| Formula | Symmetry | Case | Method | Volume [Å³/atom] | lab value |
|---|---|---|---|---|---|
| Ti2LaKO6 | No. 225 | - | DFT-PBEsol | 11.7 | - |
| NbTaC2 | No. 187 | -0.8% biaxial strain in the (0001) plane | DFT (LDA) | 11.0 | - |
| CuInNF | P3m1 | - | DFT-PBEsol | 15.2 | - |
| B3PAs2 | No. 44 | +1.6% biaxial strain in the (100) plane | PET-MAD-S 1.6 (machine-learned potential) | 13.3 | - |
| SnSi3Ge4 | Pmm2 | +1% biaxial strain in the (001) plane | GFN1-xTB (tight binding) | 24.3 | - |
| Al2GaScN4 | No. 6 | -1.6% biaxial strain in the (001) plane | DFT-PBE | 11.7 | - |
| δ′-NbN | No. 194 | - | MACE-MPA-0 (machine-learned potential) | 10.9 | volume = 10.55 Å³/atom (diffraction) |
| tetragonal BaTiO3 | P4mm | - | MACE-MPA-0+D3(BJ) (machine-learned potential) | 13.0 | volume = 12.81 Å³/atom (298 K, diffraction) |
| MoW2Si6 | No. 21 | - | PET-OMAD-S+D3(BJ) (machine-learned potential) | 12.9 | - |
| wurtzite BP | - | -1% biaxial strain in the (0001) plane | PET-OMat-S (machine-learned potential) | 11.6 | unstrained BP (F-43m): volume = 11.77 Å³/atom (diffraction) |
| Ni3Pd2PtCo2 | No. 25 | - | EAM (force field) | 12.4 | - |
| Co2MoNb | No. 65 | - | DFT-PBEsol | 13.0 | - |